Crystal	Symmetry	System	Method	Remark	Result	measured
WMoGeSi3	P4mm	-	DFT-PBEsol	-	volume 13.7 Å³/atom	-
InAlP2	P-4m2	on the lattice of GaAlP2	MACE-MPA-0+D3(BJ) (machine-learned potential)	-	elastic constant C44 47.43 GPa	-
PtPd$_{2}$NiSi$_{4}$	Pm	ε$_{biax}$ = -1% in the (001) plane	DFT-PBE	-	density of states within about 0.2 eV of the Fermi level 0.316 states/eV per atom; energy relative to the unstrained cell 2.231 meV/atom; mean in-plane stress, positive in tension -2.226 GPa	-
ScNbGa$_{2}$Sb$_{2}$	Amm2	ε$_{biax}$ = +2.4% in the (001) plane	DFT-PBEsol	-	longest distance from Nb to its first shell of neighbours 2.953 Å; strain normal to the (001) plane -1.827 %	-
C15 ZrMn$_{2}$	Fd$\bar{3}$m	-	DFT-PBE	-	volume 14.4 Å³/atom	-
Hf$_{3}$Ti$_{3}$N$_{4}$O$_{6}$	Cm	ε$_{biax}$ = +2.4% in the (001) plane	DFT-PBEsol	-	volume 12.9 Å³/atom	-
LuBiAl2O6	Fm-3m	at 3 GPa	DFT (r2SCAN)	-	calculated smallest direct gap 3.145 eV	-
4H-carborundum	P6$_{3}$mc	ε$_{biax}$ = -1.2% in the (0001) plane	Tersoff (force field)	-	volume 9.9 Å³/atom	unstrained SiC (R3m): volume = 10.33 Å³/atom (diffraction)
Ba$_{2}$Hf$_{2}$As$_{3}$Br$_{3}$	P$\bar{6}$m2	cell parameters taken from Ba$_{2}$Hf$_{2}$P$_{3}$Br$_{3}$	DFT-PBE	-	density of states within about 0.2 eV of the Fermi level 0.292 states/eV per atom	-
CaCdZn	Ima2	ε$_{biax}$ = +3% in the (001) plane	r2SCAN+D3(BJ)	-	density of states within about 0.2 eV of the Fermi level 0.548 states/eV per atom	-
V$_{2}$SSe$_{2}$	P$\bar{3}$m1	under 1 GPa pressure	PBE+D3(BJ)	doubtful	density of states within about 0.2 eV of the Fermi level 0.607 states/eV per atom; spin polarisation near the Fermi level 77.34 %	-
double perovskite Ba$_{2}$FeWO$_{6}$	Fm$\bar{3}$m	ε$_{biax}$ = -1% in the (001) plane	CHGNet 0.3.0 (machine-learned potential)	-	energy relative to the unstrained cell 0.539 meV/atom; mean in-plane stress, positive in tension -0.928 GPa	-